Crystal  Space group  System  Theory  Remark  Result  lab value
BaSrTi2O6  Fm-3m  -1.5% uniaxial strain along [111]  DFT-HSE06  -  computed min. direct gap 3.257 eV  BaSrTi2O6 (alloy, Pm-3m): smallest direct gap = 3.96 eV (film, optical transmittance)
Al2NP  P3m1  -2% biaxial strain in the (0001) plane  DFT (LDA)  -  volume 14.2 A^3/atom  -
BaSr2Ti3O9  P-3m1  +2% biaxial strain in the (0001) plane  MACE-MPA-0 (machine-learned potential)  -  volume 12.9 A^3/atom  -
LaNbO4  P-4m2  -  DFT-r2SCAN  doubtful: it includes the strain energy of another functional's geometry  E_form -3.11 eV per atom  -